Calculated properties

At the r2SCAN+rVV10 level, Ra2DyBiO6 (Fm-3m) shows a mean atomic volume of 16.2 Å³ per atom. According to HSE06 hybrid DFT, AgInAl<sub>2</sub>Te<sub>5</sub> (P1, no. 1) has a net spin moment of 0.00 μB per atom. At the r2SCAN meta-GGA level, Zr<sub>3</sub>Rh (I-42m, no. 121) shows a bulk modulus B of 116 GPa. At the r2SCAN+U level, Co2O(PO4) (P-1) shows a ΔE<sub>f</sub> of -1.78 eV atom⁻¹. According to r2SCAN meta-GGA, WMoO<sub>4</sub> (P-1, no. 2) has a ΔE<sub>f</sub> of -2.12 eV atom⁻¹. At the DFT (PBE) level, LaPt4B4 (P42/n) shows a net spin moment of 0.00 μB per atom. According to r2SCAN meta-GGA, La2Ir9Pb3B4 (P6/mmm) has a crystal density of 15.08 g/cm3, an energy relative to competing phases of 45 meV atom⁻¹, an E<sub>coh</sub> of 6.29 eV atom⁻¹ and a total DOS at the Fermi energy of 0.40 per eV per atom. At the HSE06 hybrid DFT level, sodium oxide (P-62m, no. 189) shows a calculated E<sub>g</sub>^dir of 3.30 eV. According to r2SCAN linear response, mean field, cubic SrTcO<sub>3</sub> has a linear-response MFA antiferromagnetic transition temperature T_N of 1216 K. At the r2SCAN+U level, RbFe2Cl6 (P3m1) shows a site magnetic moment (max.) of 4.04 μ_B, a μ_0M_s of 0.00 T and a FM stabilisation energy against the most favourable competing order of -2 meV per magnetic atom. At the r2SCAN+U level, Pb4Fe3O8 (Amm2) shows a crystal density of 8.20 g/cm3. At the r2SCAN meta-GGA level, ε1-copper germanide (Pmmn, no. 59) shows a ΔE<sub>f</sub> of 0.01 eV atom⁻¹. Experimentally, AgIO3 (Pca21) has a band gap of 3.4 eV (approximate value). At the DFT (PBEsol) level, AgIO3 (C2) shows a calculated energy band gap of 2.01 eV. At the DFT (PBE) level, TbCoGa (Pnma) (no spin) shows a bulk modulus B of 96 GPa. According to r2SCAN meta-GGA, Ba5Re3O15Cl (P63cm) has a crystal density of 6.21 g/cm3, an energy relative to competing phases of -87 meV atom⁻¹ and an E<sub>coh</sub> of 5.79 eV atom⁻¹. According to DFT (PBE), Na<sub>2</sub>LuIO<sub>6</sub> (P2<sub>1</sub>/c, no. 14) has a mean atomic volume of 12.7 Å³ per atom. According to PBEsol, harmonic, Cs<sub>2</sub>Pd<sub>3</sub>Se<sub>5</sub> (R-3m, no. 166) (element: Cs) has a lowest Γ-point optical phonon frequency (PBEsol, negative if imaginary) of 33 cm⁻¹, a PBEsol wavenumber of the highest mode at q = 0 with no LO-TO correction of 260 cm⁻¹, a lowest phonon frequency at cell-doubling q-points (PBEsol, negative if imaginary) of 13 cm⁻¹, a GGA-PBEsol frequency of the leading phonon instability (negative, 0 if absent) of 0 cm⁻¹, a maximum phonon frequency (PBEsol) of 275 cm⁻¹ and a mean vibrational frequency calculated with the PBEsol functional of 123 cm⁻¹. At the r2SCAN meta-GGA level, KEuPt<sub>2</sub>P<sub>2</sub> (P-3m1, no. 164) (remark: the magnetic order is undecided) shows a site magnetic moment (max.) of 6.65 μ_B, a μ_0M_s of 0.56 T, an unsigned degree of spin polarisation at E<sub>F</sub> of 22 % and a FM stabilisation energy against the most favourable competing order of 0.0 meV per magnetic atom. At the DFT (PBE) level, Lu<sub>2</sub>SiO<sub>4</sub>S (P4/nmm, no. 129) shows a mean atomic volume of 14.9 Å³ per atom. At the HSEsol level, LiBaSb (P-62m) shows a net spin moment of 0.00 μB per atom. At the DFT (PBE) level, Cs<sub>2</sub>HgS (Fm-3m, no. 225) shows a crystal density of 5.25 g/cm3, an energy relative to competing phases of 82 meV atom⁻¹ and an E<sub>coh</sub> of 1.87 eV atom⁻¹. According to r2SCAN meta-GGA, Rb<sub>3</sub>LaF<sub>6</sub> (P-3m1, no. 164) has a mean atomic volume of 20.7 Å³ per atom. At the r2SCAN meta-GGA level, KNaPdTe<sub>2</sub> (Pmmn, no. 59) shows a net spin moment of 0.00 μB per atom. Experiment gives ZrI3 (P63/mcm) a volume of 37.78 Å³/atom (diffraction). According to r2SCAN+D4, zirconium triiodide (P6<sub>3</sub>/mcm, no. 193) has a mean atomic volume of 39.2 Å³ per atom. According to r2SCAN meta-GGA, LuPd2Sn (Fm-3m) has a N(E<sub>F</sub>) divided by the mean N(E) on the fuller side of 0.74 and an average density of states on the fuller side of 0.54 per eV per atom. According to HSE06 hybrid DFT, NaAuF<sub>2</sub> (P6<sub>2</sub>22, no. 180) has a mean atomic volume of 24.6 Å³ per atom. At the r2SCAN+rVV10 level, RbNaIn<sub>2</sub>Te<sub>4</sub> (I-4, no. 82) shows a net spin moment of 0.00 μB per atom. At the r2SCAN meta-GGA level, TlCu<sub>2</sub>F<sub>5</sub> (C2/c, no. 15) shows a net spin moment of 0.00 μB per atom. At the r2SCAN+rVV10 level, AgTaCl<sub>7</sub> (P-1, no. 2) shows a mean atomic volume of 25.3 Å³ per atom. At the a search for surface states (r2SCAN+rVV10) level, K<sub>2</sub>NiCl<sub>6</sub> (Fm-3m, no. 225) (face: (1 1 1)) shows a calculated part of the energy gap E<sub>g</sub> taken up by surface states of 0.00 eV, a calculated intrusion of filled surface bands into the bulk gap of 0.00 eV and a calculated energy depth to which empty surface states extend into the bandgap of 0.00 eV. According to r2SCAN meta-GGA, Ni<sub>2</sub>Be<sub>3</sub> (I4/mmm, no. 139) has a mean atomic volume of 8.5 Å³ per atom. At the DFT (PBE) level, Li2MnF4 (Fd-3m) shows a ΔE<sub>f</sub> of -2.65 eV atom⁻¹.